Calculated properties

We ran GGA-PBEsol on rhombohedral ordered ZnS₀.₆Se₀.₄ in No. 160 (-0.75% [0001] uniaxial strain) and found that its volume is 20.4 Å³ per atom.

We ran r²SCAN+SOC on triclinic Pd₂Cu₁₃ in No. 2 (remark: doubtful: it includes the strain energy of another functional's geometry) and found that its formation enthalpy is -0.04 eV/atom.

We ran MVS on orthorhombic La₂Rh₂PdSn₃ in No. 38 (biaxial ε_∥ = +2%, (001) plane) and found that its average DOS within approximately ±0.2 eV of the Fermi level is 0.687 states/eV per atom.

When monoclinic AsSb₅ in No. 8 (biaxial ε_∥ = -1.6%, (001) plane) is calculated with LDA, the average DOS within approximately ±0.2 eV of the Fermi level is 0.115 states/eV per atom.

We ran MACE-MPA-0 (machine-learned potential) on Ta2FeIr2CoAl2 in P-4m2 (remark: doubtful: it relaxed to a cell whose proportions differ from the given one's by over 8%) and found that its arithmetic mean of the Voigt and Reuss shear moduli is 51.26 GPa, its E_VRH is 142.7 GPa, its elastic stiffness coefficient c11 is 356.9 GPa, its elastic stiffness coefficient c12 is 162.3 GPa, its elastic stiffness coefficient c13 is 227.5 GPa and its elastic stiffness coefficient c33 is 212.8 GPa.

When Sr3Ag2Zn2Sb4 in P-3m1 is calculated with MACE-MPA-0 (machine-learned potential), the formation enthalpy is -0.63 eV/atom.

When tetragonal Cu₃Sc₃SiSe₈ in No. 81 is calculated with MGGAC (remark: doubtful), the reciprocal of the direction-averaged inverse hole effective mass is 4.800 m0.

When MgSb2O6 in P-421m is calculated with HLE17, the theoretical smallest direct gap is 0.324 eV. In the lab, MgSb2O6 (P42/mnm) shows an optical gap of 4.3 eV (powder, optical).

When monoclinic ZnAlInS₂Te₂ in No. 5 is calculated with GLLB-SC (remark: doubtful), the reciprocal of the direction-averaged inverse hole effective mass is 0.397 m0.

We ran OFR2 on tetragonal Co₄Ga₃Pb in No. 123 and found that its theoretical band gap is 0.00 eV.

When trigonal Fe₂Ni₃Ge in No. 164 is calculated with SevenNet-l3i5 (machine-learned potential), the elastic stiffness coefficient c44 is 30.97 GPa, the isotropic Poisson ratio (VRH) is 0.410, the polycrystalline longitudinal sound velocity is 4.848 km/s, the polycrystalline shear wave velocity is 1.890 km/s and the Θ_D (elastic) is 280.9 K.

We ran GGA-PBEsol on tetragonal Rh₅Fe in No. 123 (under an applied pressure of 15 GPa) (remark: not the ground state) and found that its net spin moment is 0.33 Bohr magnetons per atom.

When trigonal CaV₂O₆ in No. 162 is calculated with B3LYP, the theoretical smallest direct gap is 3.503 eV.

We ran HSEsol on tetragonal MgGa₆Al in No. 123 (under an applied pressure of 5 GPa) and found that its theoretical band gap is 0.00 eV.

We ran r²SCAN on tetragonal BaAuSeF in No. 129 and found that its volume is 22.1 Å³ per atom.

When orthorhombic BrI in No. 63 is calculated with HSE06+D3, the theoretical smallest direct gap is 2.559 eV and the reciprocal of the direction-averaged inverse hole effective mass is 1.446 m0.